| Compound | Symmetry | Case | Theory | Result | measured |
|---|---|---|---|---|---|
| GaZn₃Pt₄ | I4/mmm, no. 139 | (100) surface, film 6.0 angstroms in thickness | HSE06 | calculated electronic band gap 0.00 eV | - |
| SrSeO4 | P21/c | - | HSE06 | length of lattice vector a 6.910 Å; b-axis lattice constant 7.390 Å; length of lattice vector c 8.674 Å; interaxial angle β in the conventional cell 126.7 ° | b = 7.34 Å (single crystal, single-crystal X-ray diffraction, on the paper's own axes) |